Q: What does HISS give for Ni2PtCo(100) surface [I-4m2, no. 119] (d_slab = 5.4 Å) (remark: doubtful: it includes the strain energy of another functional's geometry)?
A: The surface energy γ is 1.42 J m⁻².

Task: estimate the PBEsol+SOC result for hexagonal gadox(11-20) surface (d_slab = 5.7 Å).
Answer: magnetization M 2.78 μB/atom

Measurements on ZrSi2 (Cmcm) find a volume of 16.79 Å³/atom (diffraction).
Q: What does HISS give for ZrSi2 [P21/m]?
A: The average volume per atom is 16.4 A^3/atom.

Task: estimate the PBEsol result for a neutral missing zinc atom in SnZnSc [Pnma, no. 62] (supercell of 24 atoms).
Answer: density of states within about 0.4 eV of the Fermi energy 0.533 states/eV per atom

Task: estimate the PBEsol+SOC result for Fe4Mo [I4/mmm, no. 139].
Answer: density of states within about 0.2 eV of the Fermi energy 0.720 states/eV per atom, max. atomic spin moment ms 2.459 μB and max. abs. orbital moment on a single atom 0.055 μB

Task: estimate the r2SCAN result for cadmium substituting for palladium (site 2 of 3) in Pd5Pt [P-6m2, no. 187] (substitution level 1/45).
Answer: lattice constant a 2.740 Å, c 13.94 Å, average distance from the dopant site to its 12 nearest neighbors 2.791 Å and relative change in volume per atom 0.406 %

Q: What does PBEsol give for ordered Ba0.5Ca0.5Te2(100) surface [P4/nbm, no. 125] (d_slab = 13.8 Å)?
A: The ionisation energy is 4.43 eV.

Q: What does HSEsol give for the (10-10) surface of ScV2B6 [P6/mmm] (4.5 Å film)?
A: The theoretical band gap is 0.00 eV.

Q: What does r2SCAN give for AlCr4GeC2(11-20) surface [P-6m2, no. 187] (d_slab = 4.3 Å) (remark: doubtful)?
A: The max. atomic spin moment ms is 2.707 μB.

Q: What does WC give for the (10-11) surface of SrCaSn6 [R-3m] (11.5 Å film) (remark: doubtful: it includes the strain energy of another functional's geometry)?
A: The surface energy γ is 0.51 J m⁻².

Measurements on bulk TaRh (phase not stated) find a band gap of 0 eV (a metal, no gap).
Q: What does HSE06 give for the (101) surface of TaRh [P4/mmm] (4.6 Å film)?
A: The theoretical band gap is 0.00 eV.

Task: estimate the r2SCAN result for a (110) film of LaIn (about 14 Å thick, with Ga for the outermost In).
Answer: density of states within about 0.2 eV of the Fermi energy 0.698 states/eV per atom

Task: estimate the r2SCAN+D3(BJ) result for gold substituting for magnesium in magnesium pyrovanadate [C2/c, no. 15] (substitution level 1/8).
Answer: total spin moment ms of the cell 1 μB and max. atomic spin moment ms 0.472 μB

Q: What does r2SCAN give for the neutral aluminum interstitial in tantalum phosphide [I4_1md, no. 109] (supercell of 36 atoms)?
A: The max. displacement of host atoms is 0.283 Å.

Task: estimate the r2SCAN result for tetragonal sodium thioantimonate(001) surface [P-42_1c, no. 114] (d_slab = 10.8 Å).
Answer: conduction band minimum below the vacuum level 3.89 eV

Task: estimate the r2SCAN+D3(BJ) result for WNbS4 [Cm, no. 8].
Answer: E_form -1.12 eV atom⁻¹

Q: What does PBEsol give for a neutral missing gallium atom (site 5 of 6) in Ga6InP7 [R3m, no. 160] (42-atom cell, chemical potentials of the pure elements) (remark: doubtful)?
A: The defect formation energy is 4.31 eV.

Q: What does r2SCAN+SOC give for indium substituting for gold (5-fold site) in Ga4AgAu3Sr2 [C222, no. 21] (substitution level 1/9) (remark: doubtful: it includes the strain energy of another functional's geometry)?
A: The energy of substitution is 0.78 eV.

Task: estimate the PBEsol result for AlRh2Mg(110) surface [P4/mmm, no. 123] (d_slab = 4.2 Å).
Answer: density of states within about 0.2 eV of the Fermi energy 0.693 states/eV per atom

Task: estimate the r2SCAN result for SnSiGe2Se8 [C2].
Answer: harmonic mean of the directional hole effective masses 0.593 m_e, VRH shear modulus G 12.17 GPa, VRH-averaged elastic modulus E 30.16 GPa, mixing enthalpy with respect to C2 SnGe3Se8 and C2 SnSi3Se8 1.061 meV per atom, Hill-averaged Poisson ratio 0.239 and longitudinal acoustic velocity (polycrystalline average) 2.835 km s⁻¹

Task: estimate the mBEEF result for ordered K0.5Li0.5NbO3 [R3, no. 146] (remark: doubtful).
Answer: conduction-band effective mass 1.04 m_e

Q: What does r2SCAN give for InAgAuCa(110) surface [F-43m, no. 216] (d_slab = 9.8 Å)?
A: The average nearest-neighbor distance ⟨dNN⟩ is 2.905 Å, the film thickness (nucleus to nucleus) is 8.340 Å and the shortest interatomic contact is 2.872 Å.

Q: What does HSE06 give for Al2LaBaGe2(11-20) surface [P-3m1, no. 164] (d_slab = 4.3 Å) (remark: doubtful: it includes the strain energy of another functional's geometry)?
A: The surface energy γ is 0.93 J m⁻².

Q: What does LDA give for C14 Laves phase Cr2Ti(10-10) surface (d_slab = 8.4 Å)?
A: The work function Φ is 3.86 eV.

Q: What does PBEsol give for germanium substituting for aluminum (site 1 of 3) in Al10Cu4Ru [I4/mmm, no. 139] (substitution level 1/20)?
A: The density of states within about 0.4 eV of the Fermi energy is 0.368 states/eV per atom.

Q: What does HSE06 give for the neutral boron interstitial in PtTi2Si2 [P4/mbm, no. 127] (30-atom cell, chemical potentials of the pure elements) (remark: doubtful: it includes the strain energy of another functional's geometry)?
A: The defect formation energy is 0.97 eV.

Task: estimate the PBEsol result for ZnNi2Co(11-20) surface [R-3m, no. 166] (d_slab = 5.0 Å).
Answer: average nearest-neighbor distance ⟨dNN⟩ 2.378 Å, film thickness (nucleus to nucleus) 4.139 Å and shortest interatomic contact 2.308 Å

Task: estimate the HSE06 result for silicon substituting for bismuth in Al2Bi2SrO7 [R32, no. 155] (substitution level 1/8).
Answer: energy of substitution -2.72 eV

Task: estimate the r2SCAN result for rhodium substituting for cobalt in Ga2CoIr [P4/mmm, no. 123] (substitution level 1/8) (remark: doubtful).
Answer: energy of substitution -1.01 eV

Task: estimate the r2SCAN result for a neutral missing palladium atom (next to 6 Bi) in Bi3Pd2Ba [R-3m, no. 166] (supercell of 24 atoms).
Answer: density of states within about 0.4 eV of the Fermi energy 0.365 states/eV per atom

Task: estimate the PET-OMat-S (machine-learned potential) result for CaMg5Cu2 [Immm].
Answer: VRH shear modulus G 17.62 GPa, VRH-averaged elastic modulus E 46.17 GPa, Hill-averaged Poisson ratio 0.310, longitudinal acoustic velocity (polycrystalline average) 4.816 km s⁻¹, polycrystalline transverse sound velocity 2.528 km s⁻¹ and Debye temperature from elastic constants 301.6 K

Task: estimate the PBEsol result for the (100) surface of TaNbPd [P4/nmm] (8.2 Å film).
Answer: theoretical band gap 0.00 eV